First-principles data

| Formula | Symmetry | System | experiment | Theory | Remark | Result |
|---|---|---|---|---|---|---|
| InAl5Sb6 | P3m1 | at the lattice parameters of InGa5Sb6 | - | PBEsol | - | lowest optical phonon frequency at Γ (imaginary shown as negative) 26.28 cm⁻¹ |
| Nb3Ru | P4/mmm | - | - | HSE06 | - | calculated energy band gap 0.00 eV |
| CrCo2 | Immm | - | - | PBEsol | - | density ρ 9.112 g cm⁻³; mean nearest-neighbour distance 2.432 Å; cell parameter a 2.432 Å; unit-cell edge length b 3.461 Å; unit cell dimension c 7.356 Å; Co-site bond length averaged over the 12 nearest neighbours 2.443 Å |
| SrLaPt4 | C2/m | - | - | SevenNet-0 (machine-learned potential) | doubtful: it relaxed to a cell whose proportions differ from the given one's by over 8% | V/N 23.6 Å³ per atom |
| In2PbBr2I2 | C2/m | - | - | HSE06 | - | calculated minimum direct energy gap 2.250 eV |
| Pd3Ni3Ge2Si | P-62m | - | - | MACE-MPA-0 (machine-learned potential) | - | bulk modulus B 161 GPa |
| ZrTiGe | I4/mmm | - | - | r2SCAN | - | density of states N(E) averaged over approximately EF ± 0.2 eV 0.941 states/eV per atom; free-carrier plasma energy averaged over all directions 3.771 eV; unscreened plasma energy in the basal plane 3.970 eV; c-axis unscreened plasma energy 3.338 eV; product of resistivity and electron mean free path, averaged over directions 11.89 10⁻¹⁶ Ω m²; product of resistivity and electron mean free path in the ab plane 10.79 10⁻¹⁶ Ω m² |
| Zn4Hf4BiSb3 | I4mm | - | - | r2SCAN | - | density ρ 10.05 g cm⁻³; mean nearest-neighbour distance 2.791 Å; cell parameter a 6.111 Å; unit cell dimension c 13.72 Å; mean nearest-neighbour (NN) distance of bismuth for a coordination number of 9 3.036 Å; mean nearest-neighbour (NN) distance of antimony for a coordination number of 9 3.006 Å |
| nickel gallium sulfide | C2/m | - | - | OFR2 | - | magnetic moment 0.00 μB/atom |
| MgZn3O4 | I4/mmm | - | MgZn3O4 (alloy, P63mc): band gap 3.83 eV (film, optical absorption) | HSE06 | - | calculated minimum direct energy gap 4.278 eV; median energy of optical transitions 10.28 eV |
| SrFeCoSi2 | I-4m2 | - | - | HSE06 | - | calculated energy band gap 0.00 eV |
| titanium difluoride | R3m | - | - | optB88-vdW | - | calculated minimum direct energy gap 1.353 eV |
| MgZn3S2Se2 | R3m | - | - | MACE-MPA-0 (machine-learned potential) | - | V/N 18.3 Å³ per atom |
| Ca3CdO4 | Pmmm | - | - | HSE06 | - | formation energy per atom -2.52 eV per atom |
| MoCu4Al3 | P4/mmm | - | - | r2SCAN | without LO-TO splitting | top zone-centre optical mode 365 cm⁻¹ |
| RbAg5 | P6/mmm | - | - | r2SCAN | doubtful | density of states N(E) averaged over approximately EF ± 0.2 eV 0.239 states/eV per atom |
| Li2Tl2STe3 | C2 | (001) in-plane biaxial strain of +0.5% | - | GW (G0W0@r²SCAN) | - | calculated energy band gap 1.53 eV |
| Hg5Se2Te3 | R3m | at the lattice parameters of Cd5Se2Te3 | - | r2SCAN | without LO-TO splitting | top zone-centre optical mode 170 cm⁻¹ |
| Fe2Ni2Tl | R-3m | - | - | SevenNet-0 (machine-learned potential) | - | formation energy per atom 0.20 eV per atom |
| KCl3 | R-3m | - | - | MACE-MPA-0+D3(BJ) (machine-learned potential) | - | formation energy per atom -1.22 eV per atom |
| Ga3Al2AsSb4 | Imm2 | -1.5% uniaxial strain along [010] | - | HSE06 | - | calculated minimum direct energy gap 0.964 eV; energy difference ΔE with respect to the unstrained lattice 1.860 meV per atom; uniaxial tensile stress (negative in compression) -1.440 GPa |
| MoPt5 | Cmmm | - | - | PBEsol | - | V/N 15.0 Å³ per atom |
| Cs2KPdCl5F | Cm | - | - | r²SCAN+SOC | doubtful: the average over energy may be far from the value at the Fermi level itself, and can even change the other way | density of states N(E) averaged over approximately EF ± 0.2 eV 0.513 states/eV per atom |
| Cu2NiPbO4 | P2/m | - | - | PBEsol+U | not the ground state | magnetic moment 0.25 μB/atom |
| GaAl3P2As2 | R3m | at the lattice parameters of GaAl3P2Sb2 | - | r2SCAN | - | mean nearest-neighbour distance 2.501 Å; As-site bond length averaged over the 4 nearest neighbours 2.546 Å |
| IrTaO4 | I41md | - | - | HSE06 | - | lowest optical phonon frequency at Γ (imaginary shown as negative) 117.7 cm⁻¹ |
| SrMgS2O8 | R-3 | - | - | LDA | - | mh* (harmonic average over directions) 2.994 m₀ |
| Y2InTaO7 | Ama2 | - | - | PBEsol | - | polycrystalline shear modulus in the Voigt-Reuss-Hill approximation 56.71 GPa; isotropic Young's modulus in the Voigt–Reuss–Hill (VRH) scheme 150.8 GPa; VRH Poisson's ratio 0.329; longitudinal acoustic velocity (polycrystalline average) 5.675 km s⁻¹; polycrystalline transverse sound velocity 2.863 km s⁻¹ |
| AuPO4 | C2/c | - | - | PBEsol | - | low-frequency dielectric constant 5.9 |
| Ca2Ag3Ga | Cm | - | - | PET-OMat-S (machine-learned potential) | - | formation energy per atom -0.36 eV per atom |
| WVS3Se | P3m1 | +1% biaxial strain in the (0001) plane | - | r²SCAN+D3(BJ) | - | magnetic moment 0.16 μB/atom |
| Ti4Ga2CN | P-3m1 | - | - | PBEsol | - | lowest optical phonon frequency at Γ (imaginary shown as negative) 95.67 cm⁻¹; phonon-limited basal-plane resistivity at 300 K 24.57 μΩ·cm; phonon-limited electrical resistivity ρc at 300 K 45.82 μΩ·cm; EPC constant λ 0.509; mean free path of electrons at 300 K 8.752 nm |